With DFT-r2SCAN, we obtain for Sr₂Tl₂NP [Pmmm] (under 2 GPa) a volume of 26.7 Å³ per atom. With SevenNet-l3i5 (machine-learned potential), we obtain for Mg₆ZnO₇ [C2/m] (+1% (100) biaxial strain) a volume of 9.9 Å³ per atom. With rigid-ion Morse (force field), we obtain for BaSr₂Sn₃O₉ [P4/mmm] (ε_[110] = +0.8%, uniaxial) a volume of 13.7 Å³ per atom. Calculations on LuCr₄Al₈ [I4/mmm] (under 4 GPa) with DFT-PBEsol yield a volume of 14.4 Å³ per atom. Calculations on Sn₂SeS [P4/mmm] with DFT-PBEsol yield a volume of 25.0 Å³ per atom. Calculations on delafossite copper scandium oxide [R-3m] with DFT-PBE yield a volume of 13.0 Å³ per atom. As measured, it has a volume of 12.75 Å³/atom (diffraction). With MACE-MPA-0 (machine-learned potential), we obtain for LaYV₂O₆ [P4/mmm] (remark: not the ground state) a volume of 12.1 Å³ per atom. With PET-OMat-S (machine-learned potential), we obtain for LaScAl2N4 [R-3m] a volume of 11.4 Å³ per atom. With rigid-ion Morse (force field), we obtain for Sn₃GeO₈ [R-3] a volume of 10.5 Å³ per atom. Calculations on Sn₂GeSi₇ [R3m] (-1.5% (0001) biaxial strain) with DFT-PBEsol yield a volume of 22.4 Å³ per atom. With DFT (LDA), we obtain for Cu2NiSn [F-43m] a volume of 12.9 Å³ per atom. In the lab, Cu2NiSn (Fm-3m) shows a volume of 13.26 Å³/atom (diffraction). With MACE-MPA-0 (machine-learned potential), we obtain for HgBi₂ [Fmmm] a volume of 31.7 Å³ per atom.